Crystal; Space group; System; measured; Functional; Remark; Result
Ti-Fe-Ni compound Ti3Fe2Ni; P4/mmm; -; -; r²SCAN; -; "lattice parameter a 2.947 angstrom; lattice parameter c 8.905 angstrom; crystallographic density D_x 6.740 g/cc; ⟨d_NN⟩ 2.550 angstrom; average nearest-neighbor distance around Ti (CN = 8) 2.559 angstrom"
BaNaTeF; P4/nmm; -; -; PBEsol; -; electron effective mass m* 0.34 mₑ
hafnium molybdenum germanide (HfMoGe); Pnma; +1.5% uniaxial strain along [010]; -; r²SCAN; -; lowest optical-branch frequency at the BZ center (negative for an imaginary mode) 86.22 cm^-1
Ag2SbOF5; Imm2; -; -; r²SCAN; -; formation energy -1.7 eV atom⁻¹
rock-salt ZnO; Fm-3m; +0.5% uniaxial strain along [001]; unstrained ZnO (P63mc): highest zone-centre phonon 551.7 cm⁻¹ (single crystal, 10 K, inelastic neutron scattering); LDA; without LO-TO splitting; highest-frequency Γ mode without LO–TO splitting 252 cm^-1
potassium strontium antimonide (KSrSb); P4/nmm; -; -; rVV10; -; bulk modulus B 16 GPa
iron oxide (Fe2O5); C2/m; -; -; r²SCAN; "not the ground state; doubtful"; bulk modulus B 115 GPa
La-Pd-Mg-Ga compound LaPdMgGa2; F222; -; -; PBEsol; "doubtful: it relaxed to a cell whose proportions differ from the given one's by over 8%; without LO-TO splitting"; highest-frequency Γ mode without LO–TO splitting 271 cm^-1
Mo-Pd-Zn compound MoPd2Zn; I4/mmm; -; -; MACE-MPA-0 (machine-learned potential); -; bulk modulus B 163 GPa
InSrSiH; P3m1; -; -; MACE-MPA-0 (machine-learned potential); -; formation energy -0.3 eV atom⁻¹
magnesium zinc oxide (Mg2Zn3O5); Imm2; -; -; PBEsol; -; cell volume per atom 12 Å3/atom
In4CdAs4Se; R3m; -; -; r²SCAN; -; "crystallographic density D_x 5.519 g/cc; ⟨d_NN⟩ 2.630 angstrom; lattice parameter a 4.321 angstrom; lattice parameter c 53.05 angstrom; average Cd-site bond length (4 nearest neighbors) 2.673 angstrom"
Mo-Pt-Pd compound Mo2PtPd3; Pmm2; -; -; PBEsol; -; calculated energy gap 0.0 eV
α-HgS; -; +0.75% shear strain between [0001] and [1-100]; unstrained HgS (red HgS, P3121): band gap 2.1 eV; HISS; -; calculated energy gap 3.0 eV
cerium zirconium palladium antimonide (CeZrPd2Sb2); C2/m; -3% uniaxial strain along [11-20]; -; HSE06; -; calculated energy gap 0.0 eV
AlB2N3; Imm2; at 8 GPa; -; PBEsol; -; "lowest optical-branch frequency at the BZ center (negative for an imaginary mode) 348.5 cm^-1; mean phonon thermal conductivity κ_ph at a temperature of 300 K 186.2 W m-1 K-1; Tr(κ_L)/3 at 300 K with zero isotopic mass variance 197.8 W m-1 K-1"
La2Cu2GeAl; P-6m2; on the lattice of La2Cu2GeSn; -; r²SCAN; -; "⟨d_NN⟩ 2.792 angstrom; average Al-site bond length (3 nearest neighbors) 2.561 angstrom"
zirconium silicide (ZrSi2); Cmcm; at 3 GPa; -; HSE06; -; lowest optical-branch frequency at the BZ center (negative for an imaginary mode) 164.6 cm^-1
silver erbium telluride (AgErTe2); R-3m; -; -; MACE-MPA-0 (machine-learned potential); -; "C44 2.93 GPa; polycrystalline Poisson's ratio ν (Hill average) 0.400"
SnHgCu2Te2Se2; Fmm2; -; -; MACE-MPA-0 (machine-learned potential); -; formation energy -0.2 eV atom⁻¹
Ba2P2O7; C2/m; -; -; BEEF-vdW; without LO-TO splitting; highest-frequency Γ mode without LO–TO splitting 1035 cm^-1
indium gallium oxide (InGaO3); Cmc21; -; -; MACE-MPA-0+D3(BJ) (machine-learned potential); -; lowest optical-branch frequency at the BZ center (negative for an imaginary mode) 69.62 cm^-1
Ag-Lu-Zn compound AgLuZn; P-62m; -; -; PBEsol; without LO-TO splitting; highest-frequency Γ mode without LO–TO splitting 187 cm^-1
silver aluminum sulfide (AgAlS2); P-4m2; -; AgAlS2 (chalcopyrite, I-42d): band gap 3.13 eV; rev-vdW-DF2; -; calculated minimum vertical band gap 1.415 eV
barium lutetium iron oxide (Ba2LuFeO6); Fm-3m; -; -; LC-ωPBE; not the ground state; bulk modulus B 164 GPa
tungsten gallium carbide (W2GaC); R3m; -; -; LAK; doubtful: it includes the strain energy of another functional's geometry; formation energy 0.2 eV atom⁻¹
gallium aluminum phosphide (GaAlP2); I-42d; -1.5% biaxial strain in the (001) plane; -; GFN1-xTB (tight binding); -; cell volume per atom 22 Å3/atom
CaBaAsF; P4/nmm; -; -; HSE06; without LO-TO splitting; highest-frequency Γ mode without LO–TO splitting 258 cm^-1
Al4FeMn3Y2C2; Fmmm; -; -; PBEsol; -; "crystallographic density D_x 5.367 g/cc; ⟨d_NN⟩ 2.224 angstrom; lattice parameter a 7.726 angstrom; cell parameter along the b axis 7.743 angstrom; lattice parameter c 10.97 angstrom; average nearest-neighbor distance around Mn (CN = 2) 1.937 angstrom"
CuAg2SbTe4; I-42m; -; -; PET-OMAD-S (machine-learned potential); -; cell volume per atom 30 Å3/atom
InAlSi2O7; C2; -; -; LDA; -; cell volume per atom 11 Å3/atom
hafnium silicide (Hf3Si2); P4/mbm; +0.5% biaxial strain in the (001) plane; -; r²SCAN; -; lowest optical-branch frequency at the BZ center (negative for an imaginary mode) 99.34 cm^-1